Calculated properties

According to PBE0-D3(BJ)//ωB97X-D3(BJ), gaseous VOBr (name: bromooxovanadium) (remark: the singlet is spin-contaminated, so the true gap is probably about twice this) has a singlet–triplet electronic energy gap (E_S − E_T) of 0.34 eV.

According to ωB97M-V/C-PCM//B3LYP-D4, the aqueous cleavage of the Si-O bond of Si(OH)2F-OH by HF with H3O⁺ (3 further explicit waters, etchant at 1 mol/L, its parts already together, associative path) (remark: this method missed its lab check; the change with temperature is unreliable) has a per-bond log10 TST rate (rate in s⁻¹) for 1 M preassociated etchant at T = 80 °C of 3.1.

According to r2SCAN+rVV10, the reaction Cu* + Cl* + HBr(g) → CuBr* + HCl(g) at a top Cu atom (originally bonded to 4 Cl) on (001)-oriented CuCl2 surface (1.67 nm² surface cell) (remark: not checked against measurements; a lower magnetic state may exist) has a ligand uptake energy (negative = exothermic) of -0.14 eV.

According to harmonic transition-state theory on r2SCAN+rVV10//rev-vdW-DF2, *CH3C(CH3)(O)N → *CH3C(CH3)O + *N over Cu(111) (remark: the same calculation in rev-vdW-DF2 missed its lab check on barriers) has a 200 °C forward rate constant, log10(k/s⁻¹) of 5.1, a 300 °C forward rate constant, log10(k/s⁻¹) of 6.7, a 400 °C forward rate constant, log10(k/s⁻¹) of 7.8 and a base-10 logarithm of the per-site reverse rate constant in s⁻¹ at 300 °C and unit coverages of 11.4.

At the transition-state theory on ωB97M-V//r2SCAN+rVV10 level, the reaction C4H9O2* + H2 → C4H10O2 + H* at a full inhibitor layer of butanal (bound by butanal + H* → C4H9O*; 3.0 per nm²) on m-ZrO2(-111) hydroxylated with 4.5 bridging OH nm⁻² (1.33 nm² periodic slab, gas held at 10 Pa) (remark: r2SCAN+rVV10 missed its lab check on layers' densities and losses; the reference surface relaxed to a lower form) shows a log10 of the site-normalised net rate (s⁻¹) at 150 °C, parallel reactions not considered of -24.0, a log10 of the site-normalised net rate (s⁻¹) at 250 °C, parallel reactions not considered of -17.8, a log10 of the site-normalised net rate (s⁻¹) at 350 °C, parallel reactions not considered of -13.6 and a log10 of the site-normalised net rate (s⁻¹) at 450 °C, parallel reactions not considered of -10.6.

According to HSE06 (partly with r2SCAN force constants) + T-matrix and Boltzmann transport, a P_Al center in α-Al2O3 (orientationally averaged, 1×10²⁰ cm⁻³ defects in the -2 charge state, P displaced from the lattice site on relaxation, without phonon–carrier scattering) (remark: the same calculation in r2SCAN missed its lab check on dopants that give free carriers; the defect's scattering is probably a little low) has a phonon thermal conductivity at room temperature with defect-induced force-constant changes but no mass difference of 25.2 W/m-K.

According to rev-vdW-DF2, Ti(CH3CH(CH3)O)3(CH3C(CH3)O) adsorbed on Si-terminated C54-TiSi2(111) has a shortest Ti–Si bond length between adsorbate and surface of 2.81 Å, a shortest bond between an Ti atom of the adsorbate and an Ti atom of the surface of 2.98 Å, a shortest O–Si bond length between adsorbate and surface of 1.74 Å, a shortest C–Si bond length between adsorbate and surface of 2.04 Å, a maximum C-C bond length within the adsorbate of 1.53 Å and a largest Ti-O bond length inside the adsorbate of 2.15 Å.

According to rev-vdW-DF2, CoH adsorbed on the Al/Co termination of CoAl(110) (remark: this method missed its lab check) has a formation energy relative to Co(s) and H2(g) of 0.62 eV.

According to HSE06, Se-for-Te substitution in a freestanding 2H-phase MoTe2 monolayer (remark: a lower bound, as the guest's own compounds aren't counted; not checked against measurements) has a formation energy of the neutral defect (Mo-rich, Se from solid Se) of -1.09 eV and a formation energy of the neutral defect (Te-rich, Se from solid Se) of -0.59 eV.

According to rev-vdW-DF2, the reaction CHNH* → HCN* + H* on Si/Ti-terminated Ti5Si3(0001) (remark: not checked against measurements; the program warned about an electronic state) has a reaction energy E_rxn, non-interacting separate adsorbates of -1.72 eV.

According to r2SCAN on r2SCAN+rVV10 geometries, a C atom (in CO; bonded to O, and to Ni of the surface) of reacted W(CO)6 (split into C5O5W (on Al and Ni) and CO (on Ni)) on bare NiAl(110) (coverage 1.08 per nm²) (remark: other products may be lower) has a C Bader charge (ground state) of 0.89 e, a Bader charge on core-ionised C, counting the hole's positive charge of 0.19 e and an increase in the adsorbate's Bader electron population with the core hole (an overestimate of the charge transfer) of 1.12.

At the r2SCAN ΔSCF on r2SCAN+rVV10 geometries level, a surface Si atom (bonded to 3 Si, and to C of the adsorbate; 0.4 Å below the adsorbate-free surface's top heavy atom) beside intact adsorbed CO2 on Si(100)-p(2×2) (clean, buckled dimers) (at a coverage of 0.85/nm²) shows an E_B(Si 2p3/2) (adsorbate-free surface E_vac = 0, calibrated to one experimental line) of 104.37 eV, a ΔBE(Si 2p3/2) vs. the substrate peak of 0.12 eV, an initial-state component of the Si 2p3/2 binding energy shift with respect to the substrate line of 0.01 eV and a final-state component of the Si 2p3/2 CLS (referenced to the substrate line) of 0.11 eV.

According to rev-vdW-DF2, the reaction MoOCl2* → MoOCl* + Cl* on Si-terminated Mo5Si3(110) (remark: this method missed its lab check; the barrier may be too low, as DFT didn't follow the whole path; the saddle is mainly another motion than the bond's breaking) has an activation barrier relative to the adsorbed reactant of 0.85 eV.

According to ωB97M-V//ωB97X-D3(BJ), the gas-phase dissociation ZrCl3(OCH2CF3) → ZrCl2(OCH2CF3) + Cl (remark: not checked against measurements) has a BDE(0 K) of 4.94 eV.

According to r2SCAN + Boltzmann transport with a constant mean free path, Ir4Si5 [P21/m, monoclinic] (relaxed using the r2SCAN functional, b the shortest axis and c the longest) (remark: not checked against measurements) has a transverse orbital magnetoresistance Δρ/ρ at Bλ = 100 T nm (averaged over three axes) of 1.2 %, a transverse orbital magnetoresistance Δρ/ρ at Bλ = 1000 T nm (averaged over three axes) of 32 %, a three-axis-averaged longitudinal orbital magnetoresistance at Bλ = 100 T·nm of 0.36 % and a three-axis-averaged longitudinal orbital magnetoresistance at Bλ = 1000 T·nm of 9.3 %.

At the r2SCAN level, the aluminum-rich antiphase boundary in CsCl-type ScAl lying on (1 0 0) with a phase shift of 1/2[1 -1 1] (remark: without spin, though a magnetic state lies lower) shows an excess volume per area (against the perfect crystal with as many atoms) of 0.14 Å, a d_min(Al-Al) of 2.76 Å, a minimum Al-Sc distance of 2.91 Å and a d_min(Sc-Sc) of 3.37 Å.

At the CCSD(T)//ωB97X-D3(BJ) level, gaseous BMe2(OH2) (name: aquadimethylboron) (remark: not checked against measurements) shows a first vertical ionization energy of 6.00 eV, an adiabatic ionization potential of 4.64 eV, an adiabatic electron affinity (optimised anion fragmented but still loosely held together) of 0.54 eV and an E(neutral) − E(anion) at the optimised anion geometry (weakly bound fragments) of 0.99 eV.

According to r2SCAN, Sc3GaC [Pm-3m, cubic] has an a-axis lattice constant of 4.467 Å. Experimentally, it has a = 4.47 Å (powder).

At the HSE06-D3(BJ)//r2SCAN+rVV10 level, the etch step *Hf + *OH + HCl(g) → *Hf-Cl + H2O(g) (HCl turning OH into H2O) on hydroxylated m-HfO2(-111) with terminal and bridging OH coverages of 2.3 and 2.3 nm⁻², respectively (1.31 nm² surface cell) (remark: not checked against measurements; a barrierless path may exist; a better way to the gas may need less; a lower path may exist; other bonds change too) shows an overall activation energy with desorption included, taken as the largest climb from any state to a later one of 2.95 eV.

According to RPBE + dilute-defect thermodynamics, IrSi [Pnma] (0.2 at.% excess Ir) (remark: the same calculation in r2SCAN missed its lab check on diffusion in compounds; the perfect crystal would probably distort at 0 K; the crystal distorts easily, so it may depend on the cell; may not be converged with the cell's size) has an effective diffusion activation energy, interstitial Si, c direction, 300 °C, including formation and migration contributions of 4.28 eV.

At the r2SCAN level, an O_i center in 4H-SiC [P63mc, hexagonal] (4H polytype, charge state -2) shows an on-site force constant of O along the softest direction of 23.2 eV/Å², an on-site IFC of O (intermediate axis) of 23.2 eV/Å² and a maximum principal value of the onsite force-constant tensor Φ_ii of the oxygen atom of 26.5 eV/Å².

According to HSE06 on r2SCAN+rVV10 geometries, tetragonal (P42/nmc) Hf0.5Zr0.5O2 with Ce on 6.25% of the cation sites (clamped to the polar phase's (001) plane at -3% biaxial strain, in its own lowest orientation, one quasi-random Hf15Zr15Ce2O64 cell) (remark: not checked against measurements) has a calculated E_gap (counting any defect levels) of 4.32 eV.

At the ωB97M(2)//ωB97M-V level, the gas-phase reaction Pb(OEt)4 → Pb(OH)(OEt)3 + C2H4 (remark: not checked against measurements) shows a one-step enthalpy of the transition state relative to the reactants at 298 K of 241.5 kJ mol⁻¹.

According to optB88-vdW//rev-vdW-DF2, the reaction CH3CHCHC* → CH3CCHC* + H* on Ni(111) (remark: the same calculation in rev-vdW-DF2 missed its lab check) has an activation barrier relative to the adsorbed reactant of 0.67 eV.

At the transition-state theory on rev-vdW-DF2//r2SCAN+rVV10 level, the reaction OH* + triazole → C2H2N3* + H2O (triazole = 1,2,4-triazole) on amorphous SiO2 with 4.1 OH per 100 Å² of surface (1.45 nm² periodic slab, gas held at 10 Pa) (remark: not checked against measurements; one patch of a glass that a learned potential made; the slab has a lower form) shows an Arrhenius activation energy for desorption of the gaseous product at 250 °C of 0.60 eV and a log10 of the desorption rate constant of the gaseous product in s⁻¹ at 250 °C of 9.5.

According to ωB97X-D3(BJ), gaseous SnH(NH2)⁻ (doublet, anion of: amidohydridotin) has a center-to-ligand Sn-H separation of 1.802 Å, a r(Sn-N) of 2.142 Å and a H–Sn–N interatomic angle of 92 deg.

At the a mean-field microkinetic model on rev-vdW-DF2 (worse than guessing on published processes) level, thermal ALD of Ru on Ru(0001) from Ru(dmpd)2, then NH3, then H2 (doses: 10 Pa for 2 s then 100 Pa for 10 s then 100 Pa for 10 s, with 5 s purges, dmpd: 2,4-dimethylpentadienyl) (remark: this model missed its lab check; the model has no sink for the precursor's carbon, so any that stays limits growth; rests on which adsorbates are assumed to crowd each other; the precursor may go on decomposing, so the real window may end far lower; the film may be impure) shows an ALD window lower temperature limit, 50–400 °C scan of 400 °C.

At the r2SCAN+rVV10 level, an AP-stacked WSe2/MoSe2 vdW heterobilayer (bottom → top, AbA CbC) (bottom-up stacking notation, uppercase anions, strained into a commensurate 1×1 cell, clamped-ion calculation with symmetric dual-gate doping and 300 K carriers) (remark: not checked against measurements) shows an electronic free energy relative to AbA BaB stacking with 3×10¹³ electrons per cm² of 21.94 meV per unit cell.

At the PBE0-D3(BJ)//ωB97X-D3(BJ) level, the gas-phase ligand substitution of the iridium acetylacetonate complex Ir(acac)(CO)2 with BH3 yielding IrH(CO)2 and BH2OC(CH3)(CHC(CH3)(O)) (acac: acetylacetonate) (remark: not checked against measurements) shows a relative enthalpy ΔH of the singlet TS in step 2 of 2 at 298 K (separated reactants as zero) of -49.4 kJ mol⁻¹.

According to r2SCAN, an O atom (bonded to 3 In; 3.07 Å from the defect) at an O vacancy (charge +2; the missing O was bonded to 1 In, 1 Ga and 2 Zn; nearest metals In at 2.2 Å, Ga at 2.4 Å, Zn at 2.4 Å, Zn at 2.5 Å and In at 3.6 Å) in a-InGaZnO4 (cooling rate 270 K/ps) (remark: such values missed their lab check; a learned potential made the glass) has a C_Q (e²qQ/h) of ¹⁷O of 4.74 MHz and an electric field gradient asymmetry parameter of 0.38.

At the DLPNO-CCSD(T)/CBS//B3LYP-D4 plus ωB97M-V/SMD solvation level, the reaction in which HO2⁻ in water oxidizes the silicon–silicon bond of the Si model cluster SiH2F-SiH3 (3 additional explicit water molecules, 1 M etchant, stepwise oxidation, alternative to the lowest pathway found) (remark: this method missed its lab check; rough, as a constrained structure stands in for a saddle) shows a Gibbs energy of activation at 25 °C taken as the largest increase from the reactants or any preceding minimum of 32.0 kJ mol⁻¹.

According to r2SCAN+rVV10, one Ir atom on suspended single-layer 1T-TiS2 with a closest-spaced pair of V_S, one per face (remark: this method missed its lab check; includes a lasting relaxation of the sheet; the empty opening is metastable) has an adsorption energy at the most stable site, relative to the isolated atom (positive = bound) of 6.35 eV, a transition-state energy relative to the isolated atom, for passage through the sheet of -5.23 eV, an energy relative to bulk Ir at its deepest site of 1.23 eV, an E_TS for penetration vs. bulk Ir of 2.35 eV, a most favourable site energy, adatom on the perfect sheet taken as zero of -0.98 eV and a saddle-point energy for permeation through the sheet, relative to an adatom on the pristine sheet of 0.14 eV.